compound, symmetry, case, theory, remark, result, lab value
triclinic InHO, "P-1, triclinic", -, SevenNet-0+D3(BJ) (machine-learned potential), -, V/N 15.0 Å3/atom, -
Mo3ReSe4Te4, Pm, -0.5% uniaxial strain along [010], rev-vdW-DF2, -, computed E_g 0.00 eV, -
cubic InLiCs2Cl6, "Fm-3m, cubic", -, GW (G₀W₀@r2SCAN), -, computed E_g 5.63 eV, -
tetragonal Cd4BeSe5, "I-4, tetragonal", -, GLLB-SC, -, CBM effective mass 0.13 mₑ, -
MgHf2Ni9, P4/mmm, +1.6% biaxial strain in the (001) plane, PBEsol, -, total magnetic moment per atom 0.07 μB/atom, -
SrLi2Cu, Cmcm, -, HSE06, -, formation energy per atom -0.01 eV/atom, -
orthorhombic PbTl2BeTe4, "Fmm2, orthorhombic", -, PBEsol, -, V/N 29.4 Å3/atom, -
orthorhombic Ni5Ru3, "Cmmm, orthorhombic", same cell size and shape as Fe3Ni5, TM, -, electronic DOS in a window of about ±0.2 eV centered on the Fermi energy 1.353 states/eV per atom, -
cubic MgTe, "F-43m, cubic", at 4.5 gigapascals, B3PW91, -, computed E_g 3.85 eV, MgTe (F-43m) at ambient pressure: band gap = 3.5 eV (quoted in the Experimental column of Table 1)
orthorhombic SnSSe, "Pbcm, orthorhombic", -, PET-OMat-S+D3(BJ) (machine-learned potential), -, energy measured from that of the Ima2 ordering with an unlike-pair fraction of 71% -4.282 meV/atom, -
orthorhombic SnBa3Br2, "Immm, orthorhombic", -, r2SCAN, -, computed E_g 0.00 eV, -
α-NbO2, I41/a, -, r2SCAN, -, V/N 11.8 Å3/atom, volume = 11.59 Å³/atom (diffraction)
cubic Ni7Ir, "Fm-3m, cubic", uniaxial strain ∥ [001]: +1.5%, r2SCAN, -, electronic DOS in a window of about ±0.2 eV centered on the Fermi energy 1.250 states/eV per atom; spin polarization near the Fermi level -69.46 %; maximum atom-resolved spin moment 0.885 Bohr magnetons, -
hexagonal MoCrP2, "P-6m2, hexagonal", "6% unlike-species pairs, P-6m2 ordering", r2SCAN, -, formation energy per atom -0.52 eV/atom, -
lonsdaleite (C), P63/mmc, -, CHGNet 0.3.0 (machine-learned potential), -, G_VRH 202.9 GPa; Hill Young's modulus E_H 508.4 GPa; C11 640.9 GPa; C12 234.4 GPa; C13 136.6 GPa; C33 788.5 GPa, "C (diamond, Fd-3m): shear modulus = 520 GPa, Young's modulus = 1141 GPa"
rhombohedral AlIn6P3As4, "R3m, rhombohedral", -, mBEEF, -, electronic DOS in a window of about ±0.4 eV centered on the Fermi energy 0.407 states/eV per atom, -
orthorhombic TiGe, "Cmmm, orthorhombic", same cell size and shape as TiSi, HSE06, -, electronic DOS in a window of about ±0.2 eV centered on the Fermi energy 0.332 states/eV per atom, -
tetragonal In2Ti3Ta3, "I4mm, tetragonal", -, MACE-MPA-0 (machine-learned potential), without LO-TO splitting, ω_max(Γ) 214 cm^-1, -
PbFCl-type CaFCl, -, +2.4% (001) biaxial strain, r2SCAN, -, computed minimum vertical band gap 6.322 eV, -
cubic TaFeSr2O6, "Fm-3m, cubic", -, r2SCAN, -, total magnetic moment per atom 0.50 μB/atom, -
orthorhombic ZnHg3S4, "Amm2, orthorhombic", same cell size and shape as Hg3ZnSe4, PBEsol, -, mean nearest-neighbour (NN) spacing 2.544 Å; mean S-site bond distance (CN = 4) 2.608 Å, -
monoclinic PtPd2C2, "C2, monoclinic", -, optB88-vdW, -, electronic DOS in a window of about ±0.2 eV centered on the Fermi energy 0.455 states/eV per atom, -
tetragonal PdPtCo6, "P4/mmm, tetragonal", uniaxial strain ∥ [110]: +3.6%, PBEsol, -, computed E_g 0.00 eV, -
monoclinic In3AlS4, "C2/m, monoclinic", "0% unlike-species pairs, Cm ordering", PBEsol, -, energy per atom referenced to the Pm atomic arrangement 7.951 meV/atom, -
rhombohedral InPd3Sc4, "R-3m, rhombohedral", -, AM05, -, computed E_g 0.00 eV, -
trigonal Al4Cu5Co, "P3m1, trigonal", -, HSE06, "doubtful: the run may have ended in a false, metastable or unconverged electronic or spin state", total magnetic moment per atom 0.21 μB/atom, -
B2 InPd, -, -3% (111) biaxial strain, HSE06, -, V/N 17.1 Å3/atom, -
monoclinic IrTa9, "C2/m, monoclinic", -, PET-OMat-S (machine-learned potential), -, B_0 203 GPa, -
monoclinic Zr3CaSr2O9, "Pm, monoclinic", -, r2SCAN, -, formation energy per atom -3.59 eV/atom, -
Cr2Se2ClI, Pmm2, +3% biaxial strain in the (001) plane, r2SCAN+rVV10, -, a 3.761 Å; lattice constant b 5.169 Å; c 7.737 Å; calculated density 4.684 g cm⁻³; mean nearest-neighbour (NN) spacing 2.526 Å; shortest I–neighbor distance in the first coordination shell 2.701 Å, -
SnZn3, Pm-3m, -, SevenNet-0 (machine-learned potential), without LO-TO splitting, ω_max(Γ) 108 cm^-1, -
monoclinic AlCu2Au, "P21/m, monoclinic", -, EAM (force field), -, G_VRH 28.72 GPa; Hill Young's modulus E_H 79.56 GPa; E − E(P4/mmm) 11.76 meV/atom; isotropic Poisson ratio (VRH) 0.385; polycrystalline longitudinal elastic wave velocity v_l 3.923 km s⁻¹; transverse acoustic velocity v_T in polycrystalline form 1.697 km s⁻¹, -